Calculated properties

Crystal, Space group, System, measured, Theory, Remark, Result
TaTbO4, "C2/c, monoclinic", -, band gap 4.0 eV (optical transmittance), HSE06, 4f levels left out, calculated least direct gap 5.91 eV
SnZr3O8, "I-42m, tetragonal", -, -, HSE06, -, calculated band gap 5.49 eV
ZrSc, "P-6m2, hexagonal", -, -, r2SCAN+rVV10, -, bulk modulus 76 GPa
Sm2RhAl4Ge2, I4/mmm, (001) surface, -, r2SCAN, -, adsorption energy of OH by r2SCAN -1.81 eV; adsorption energy of Cl by r2SCAN -2.71 eV; adsorption energy of Cl less that of OH by r2SCAN -0.908 eV
Pd2EuSi2, "I4/mmm, tetragonal", -, -, r2SCAN, -, largest atomic moment 6.71 μB; magnetisation 0.00 T; size of the spin polarisation at Fermi level 0.00 %; lead of parallel spins over the best other order -20 meV per magnetic atom
Sc3Te, "Cmcm, orthorhombic", (041) facet, -, r2SCAN+rVV10, -, work function 3.54 eV
Ti2Ge3Si, Pmma, (112) surface, -, r2SCAN, -, surface energy 1.33 J/m²
Fe3Ni12Rh, P4/mmm, -, -, r2SCAN, -, volume 11.0 Å³ per atom
FeN, "F-43m, cubic", (110) facet, -, r2SCAN, -, surface energy 1.71 J/m²
AgSb15Si16Te48, "R3, rhombohedral", -, -, r2SCAN+rVV10, -, density 5.53 g/cm³; energy above competing phases 3 meV/atom; cohesive energy 3.16 eV/atom; states at Fermi level 0.22 per eV per atom
tetra-auricupride (AuCu), -, (100) facet, -, r2SCAN, -, work function 4.67 eV
SnCoY, "Pnma, orthorhombic", (101) facet, -, RPBE, -, adsorption energy of whole NH3 in RPBE -0.74 eV
tetragonal VSmO4, "I4_1/amd, tetragonal", (100) facet, -, r2SCAN, 4f levels left out, ionization potential 7.47 eV
Pt4RbSi4, "I4/m, tetragonal", -, -, r2SCAN, -, net moment 0.00 μB per atom
Zr2AlC MAX phase, P63/mmc, -, -, r2SCAN, -, volume 17.4 Å³ per atom
Lu2O4, "C2/m, monoclinic", -, -, r2SCAN, -, depth of the self-trapped hole's level 1.74 eV; hole self-trapping energy 0.62 eV
Sn3Be8WSi4P16, "I-4, tetragonal", -, -, r2SCAN, -, energy of formation -0.29 eV per atom
FeCoLa2Sr2O8, "Pm, monoclinic", -, -, r2SCAN+U, -, calculated band gap 0.51 eV
MoLa6O12, "R-3, rhombohedral", -, -, r2SCAN+rVV10, -, volume 15.8 Å³ per atom
TaSiAs, "P4/nmm, tetragonal", -, -, r2SCAN, -, density 9.77 g/cm³; energy above competing phases -48 meV/atom; cohesive energy 5.71 eV/atom; states at Fermi level 0.24 per eV per atom
Zr4Sn2CN, Pmma, (102) surface, -, r2SCAN, -, surface energy 1.60 J/m²
Hf3Ge2, "P4/mbm, tetragonal", -, -, r2SCAN+rVV10, -, volume 18.6 Å³ per atom
Cd2TeSe, "P-4m2, tetragonal", -, -, r2SCAN+rVV10, -, elongation of the equilibrium shape 1; flatness of the equilibrium shape 1.01; share of the equilibrium shape on its main form of face 64 %; mean surface energy of the equilibrium shape 0.41 J/m²; formation energy of a 5 nm particle -0.503 eV per atom; sphericity of the equilibrium shape 0.921
AlSiP3, "Pnma, orthorhombic", -, -, DD-r2SCANH, -, excess of the least direct gap over the band gap by DD-r2SCANH 1.02 eV
SnMgAg2Se4, "I-42m, tetragonal", -, -, r2SCAN+rVV10, -, bulk modulus 52 GPa
Pb15MgTe16, Im-3m, -, -, "r2SCAN, harmonic", -, "lowest optical phonon at Γ (negative if imaginary) by r2SCAN 12 cm⁻¹; highest phonon at Γ without the LO shift by r2SCAN 128 cm⁻¹; lowest phonon among the waves that double the cell (negative if imaginary) by r2SCAN 18 cm⁻¹; most imaginary phonon (negative, or 0 if there is none) by r2SCAN 0 cm⁻¹; top of the phonon spectrum by r2SCAN 139 cm⁻¹; mean phonon frequency by r2SCAN 66 cm⁻¹"
orthorhombic GaLaO3, "Pnma, orthorhombic", (101) facet, -, r2SCAN, perhaps lowered by a distortion, surface energy 1.41 J/m²
NbLuSi, "P4/nmm, tetragonal", -, -, r2SCAN, -, bulk modulus 116 GPa
Ba2Zr7O16, R-3, -, -, HSE06, -, net moment 0.00 μB per atom
Cu3YSr2O7, "Pmmm, orthorhombic", -, -, r2SCAN+rVV10, -, energy of formation -2.14 eV per atom
Sc31YSr16O64, "Cm, monoclinic", -, -, r2SCAN, -, volume 12.7 Å³ per atom
Sr2NiMoO6, I4/m, -, volume 12.16 Å³/atom (diffraction), PBE0, -, volume 12.1 Å³ per atom